Computed values

Q: What does r²SCAN give for orthorhombic RuB (ruthenium monoboride) (Immm, No. 71) (remark: without LO-TO splitting)?
A: The highest-frequency Γ mode without LO–TO splitting is 800 cm^-1.

Task: estimate the GGA-PBEsol result for orthorhombic RbKPdBr₄ (Pmmm, No. 47) ([001]–[100] shear strain: +3.38%) (remark: without LO-TO splitting).
Answer: highest-frequency Γ mode without LO–TO splitting 257 cm^-1

Q: What does r²SCAN give for monoclinic Cs₂NaInCl₄ (P2/m, No. 10) (remark: without LO-TO splitting)?
A: The highest-frequency Γ mode without LO–TO splitting is 161 cm^-1.

Q: What does HSE give for CaZnGe (F-43m) (remark: without LO-TO splitting)?
A: The highest-frequency Γ mode without LO–TO splitting is 223 cm^-1.

Q: What does SevenNet-0 (machine-learned potential) give for rhombohedral V₃Nb₃Pt₂ (R32, No. 155) (remark: without LO-TO splitting)?
A: The highest-frequency Γ mode without LO–TO splitting is 178 cm^-1.

Q: What does SevenNet-0 (machine-learned potential) give for orthorhombic In₃Ga₂P₄As (Imm2, No. 44) (-0.5% biaxial strain parallel to (001)) (remark: without LO-TO splitting)?
A: The highest-frequency Γ mode without LO–TO splitting is 324 cm^-1.

Task: estimate the PET-MAD-S 1.6 (machine-learned potential) result for tetragonal BaMg₄Pb₂Si (P4/mmm, No. 123) (remark: without LO-TO splitting).
Answer: highest-frequency Γ mode without LO–TO splitting 280 cm^-1

Q: What does r²SCAN give for ZnScS2 (R-3m) (remark: without LO-TO splitting)?
A: The highest-frequency Γ mode without LO–TO splitting is 309 cm^-1.

Q: What does r²SCAN give for triclinic Li₂InAlSeS₃ (P1, No. 1) (remark: without LO-TO splitting)?
A: The highest-frequency Γ mode without LO–TO splitting is 430 cm^-1.

Task: estimate the HSE result for trigonal ScInPbCl₆ (P312, No. 149) (remark: without LO-TO splitting).
Answer: highest-frequency Γ mode without LO–TO splitting 270 cm^-1

Task: estimate the MACE-MPA-0 (machine-learned potential) result for monoclinic Ta₆O (C2/m, No. 12) (at a pressure of 20 GPa) (remark: without LO-TO splitting).
Answer: highest-frequency Γ mode without LO–TO splitting 593 cm^-1

Task: estimate the GGA-PBEsol result for anatase (titanium dioxide) (remark: without LO-TO splitting).
Answer: highest-frequency Γ mode without LO–TO splitting 622 cm^-1
As measured, it has a highest zone-centre phonon of 639 cm⁻¹ (anatase, powder, Raman).

Q: What does r²SCAN give for tetragonal ZrTiNi₂Ge₄ (P4mm, No. 99) (at a pressure of 10 GPa) (remark: without LO-TO splitting)?
A: The highest-frequency Γ mode without LO–TO splitting is 302 cm^-1.

Task: estimate the HSE result for Rb2PtSe2 (Immm) (+3.6% biaxial strain in the (100) plane, other dimensions held) (remark: without LO-TO splitting).
Answer: highest-frequency Γ mode without LO–TO splitting 215 cm^-1

Task: estimate the r²SCAN result for tetragonal SnGe₄C (I4̄m2, No. 119) (at a pressure of 2 GPa) (remark: without LO-TO splitting).
Answer: highest-frequency Γ mode without LO–TO splitting 506 cm^-1

Task: estimate the r²SCAN result for rhombohedral Cd₅Sn₃Se₈ (R3̄m, No. 166) (-1.5% biaxial strain parallel to (0001)) (remark: without LO-TO splitting).
Answer: highest-frequency Γ mode without LO–TO splitting 158 cm^-1